Computed values

r2SCAN+rVV10 predicts that LuSH [P4/nmm] has a calculated minimum direct band gap of 0.662 eV.
As measured, NaNCO (R3m) has a refractive index of 1.629 (powder, at 589 nm, along c, grain immersion). PBEsol gives NaNCO [R3m] a lowest ω_opt(Γ) (< 0 if imaginary) of 116.8 cm-1, a mean clamped-ion dielectric constant of 2.202, a zero-frequency electronic refractive index (directional average) of 1.484 and a Δn (ne − no) of 0.262.